DFT results

Q: What does PBEsol give for Ga2Al3P2As3 (R3m) (+2% uniaxial strain along [1-100])?
A: The cell parameter a is 4.005 Å, the cell length c is 48.19 Å, the theoretical density is 3.824 g/cm3, the nearest-neighbor distance averaged over all atoms is 2.408 Å, the distance from arsenic to the closest atom in its first coordination shell is 2.437 Å and the first-shell As bond distance (max.) is 2.458 Å.

Task: estimate the r2SCAN result for AuCd-type IrMo (under uniaxial strain of -2% in the [010] direction).
Answer: cell parameter a 4.455 Å, unit-cell parameter b 2.706 Å, cell length c 4.848 Å, theoretical density 16.37 g/cm3, nearest-neighbor distance averaged over all atoms 2.706 Å and distance from molybdenum to the closest atom in its first coordination shell 2.706 Å
As measured, IrMo (Pmma) has a = 4.429, b = 2.752, c = 4.804 Å (polycrystal, X-ray powder diffraction, on the paper's own axes).

Task: estimate the PBE result for WRb2Cl6 (Fm-3m, no. 225).
Answer: cell parameter a 10.20 Å, theoretical density 3.552 g/cm3, nearest-neighbor distance averaged over all atoms 2.659 Å, distance from chlorine to the closest atom in its first coordination shell 2.387 Å and first-shell Cl bond distance (max.) 2.387 Å
As measured, it has a = 10.02 Å (synchrotron powder X-ray diffraction).

Q: What does PBEsol give for TiZrSi2 (Pmc21, no. 26)?
A: The cell parameter a is 3.701 Å, the unit-cell parameter b is 5.139 Å, the cell length c is 6.739 Å, the theoretical density is 5.060 g/cm3 and the nearest-neighbor distance averaged over all atoms is 2.529 Å.

Q: What does PBEsol give for α′-V2NaO5 (external pressure of 6 GPa)?
A: The cell parameter a is 3.634 Å, the unit-cell parameter b is 11.28 Å, the cell length c is 4.076 Å, the theoretical density is 4.071 g/cm3, the nearest-neighbor distance averaged over all atoms is 1.812 Å and the distance from vanadium to the closest atom in its first coordination shell is 1.628 Å.
Measurements on V2NaO5 (Pmmn) find a = 3.611, b = 11.303, c = 4.753 Å (diffraction, on the paper's own axes). Measurements on V2NaO5 (α', Pmn21) at ambient pressure find a density of 3.42 g/cm³ (directly measured density).

Task: estimate the PBEsol result for Ga4InSb5 (R3m, no. 160).
Answer: cell parameter a 4.383 Å, cell length c 53.71 Å, theoretical density 5.589 g/cm3 and nearest-neighbor distance averaged over all atoms 2.662 Å

Task: estimate the PBE result for Cs2Zn3N2Se (P6/mmm).
Answer: cell parameter a 6.325 Å, cell length c 7.128 Å, theoretical density 3.826 g/cm3, nearest-neighbor distance averaged over all atoms 2.489 Å, distance from nitrogen to the closest atom in its first coordination shell 1.826 Å and first-shell N bond distance (max.) 1.826 Å

Q: What does LDA give for famatinite-type Cu3AsSe4?
A: The cell parameter a is 5.483 Å, the cell length c is 10.86 Å, the theoretical density is 5.912 g/cm3, the nearest-neighbor distance averaged over all atoms is 2.351 Å, the distance from arsenic to the closest atom in its first coordination shell is 2.454 Å and the first-shell As bond distance (max.) is 2.454 Å.
Measurements on it find a = 5.57, c = 10.957 Å (tetragonal, sphalerite-like) and a density of 5.61 g/cm³.